Calculated properties

Q: What does optB88-vdW give for SiC (Pmma)?
A: The volume is 10.9 Å³ per atom.
Experimentally, SiC (R3m) has a volume of 10.33 Å³/atom (diffraction).

Q: What does rev-vdW-DF2 give for Sn<sub>4</sub>AsF<sub>4</sub>Cl (Cm, monoclinic) (+1% isotropic strain within the (010) plane)?
A: The computed smallest direct gap is 0.622 eV.

Q: What does PET-OMAD-S (machine-learned potential) give for AlZr<sub>2</sub>C MAX phase?
A: The volume is 16.9 Å³ per atom.

Task: estimate the GW (G0W0 from PBE) result for tetragonal TiPbO<sub>3</sub> (P4mm, tetragonal) (-0.8% isotropic strain within the (001) plane).
Answer: computed smallest direct gap 3.995 eV

Task: estimate the GW (G0W0 from PBE) result for wurtzite SiGe (P6<sub>3</sub>mc, hexagonal).
Answer: computed band gap 0.89 eV
Measurements on Si0.5Ge0.5 (alloy, amorphous) find an optical gap of 1.45 eV (film, hydrogenated a-Si,Ge:H, about 50 at.% Ge, glow discharge, Tauc plot).

Q: What does PBE0@PBE give for Ga<sub>4</sub>TeSe<sub>2</sub>S (P3m1, trigonal) (uniaxially strained by -0.5% along [11-20])?
A: The computed smallest direct gap is 1.670 eV.

Task: estimate the GGA-PBEsol result for Ti<sub>4</sub>AlC<sub>2</sub>Bi (P-6m2, hexagonal).
Answer: density 6.427 g/cm³, mean distance to the nearest neighbour 2.323 Å, lattice constant a 3.149 Å, lattice constant c 13.59 Å and mean distance from the Bi site to its 12 nearest neighbours 3.068 Å

Q: What does optB86b-vdW give for Ni<sub>5</sub>Th (P6/mmm, hexagonal) (remark: doubtful: it includes the strain energy of another functional's geometry)?
A: The energy of formation is -0.42 eV per atom.
When it is measured, the formation enthalpy is -208.8 kJ/mol (high-temperature direct synthesis calorimetry).

Q: What does GLLB-SC give for GeSiO<sub>4</sub> (P321, trigonal) (-2.4% equibiaxial strain in (0001), other strain components zero)?
A: The computed smallest direct gap is 7.206 eV.

Task: estimate the PBE+D3(BJ) result for GaIn<sub>3</sub>P<sub>4</sub> (P-43m, cubic).
Answer: volume 24.2 Å³ per atom

Q: What does BLYP give for Cd3MgS4 (Cmmm) (remark: doubtful: it includes the strain energy of another functional's geometry)?
A: The energy of formation is -0.76 eV per atom.

Q: What does GGA-PBE give for AgLi (P3m1, trigonal) (uniaxially strained by +3% along [11-20])?
A: The volume is 17.6 Å³ per atom.
As measured, unstrained AgLi (Pm-3m) has a volume of 15.90 Å³/atom (diffraction).

Q: What does GGA-PBE give for TiZrBa<sub>2</sub>O<sub>6</sub> (Pmm2, orthorhombic)?
A: The mean electron mass is 0.74 electron masses.

Task: estimate the PET-OMat-S (machine-learned potential) result for WMoSi4 (P2) (remark: without LO-TO splitting).
Answer: top optical phonon 422 cm⁻¹

Task: estimate the rSCAN result for a 2D sheet of Mo<sub>2</sub>SeTe<sub>3</sub> (+1.5% in-plane biaxial strain) (remark: doubtful).
Answer: work function 4.67 eV

Task: estimate the MEAM (force field) result for Ni<sub>8</sub>CoFe<sub>3</sub> (Pmmm, orthorhombic).
Answer: shear modulus (Hill average) 92.84 GPa and Young's modulus (Hill average) 239.3 GPa

Task: estimate the GFN1-xTB (tight binding) result for Al<sub>2</sub>PAs (P-4m2, tetragonal) (shear strain of +3% between the [001] and [110] directions).
Answer: energy relative to the unstrained cell 2.567 meV/atom and shear stress 1.277 GPa

Task: estimate the r²SCAN result for a 2D sheet of WSSe (remark: doubtful).
Answer: work function 4.92 eV

Q: What does GGA-PBEsol give for PbZnSeTe (Fmmm)?
A: The volume is 27.1 Å³ per atom.

Task: estimate the GGA-PBEsol result for TeMoO<sub>6</sub> (Pmm2, orthorhombic).
Answer: density 4.845 g/cm³, mean distance to the nearest neighbour 1.853 Å, lattice constant a 3.777 Å, lattice constant b 7.544 Å, lattice constant c 3.843 Å and mean distance from the Te site to its 5 nearest neighbours 1.900 Å

Q: What does PET-MAD-S 1.6 (machine-learned potential) give for Al<sub>4</sub>RuOs (C2/m, monoclinic) (shear strain of +2.4% between the [010] and [100] directions)?
A: The lowest optical phonon at the zone centre (negative if imaginary) is 126.2 cm⁻¹.

Task: estimate the PBE+D3(BJ) result for Re<sub>2</sub>Se<sub>3</sub>Te (Pmn2<sub>1</sub>, orthorhombic).
Answer: volume 20.1 Å³ per atom

Task: estimate the GGA-PBE result for cubic ZrO2 (Fm-3m) (at 1.5 GPa).
Answer: computed smallest direct gap 3.759 eV
Measurements on ZrO2 (monoclinic, P21/c) at ambient pressure find a smallest direct gap of 5.3 eV (electron energy loss spectroscopy).

Task: estimate the GGA-PBE result for KOs2S6 (Fd-3m).
Answer: density of states within about 0.4 eV of the Fermi level 0.925 states/eV per atom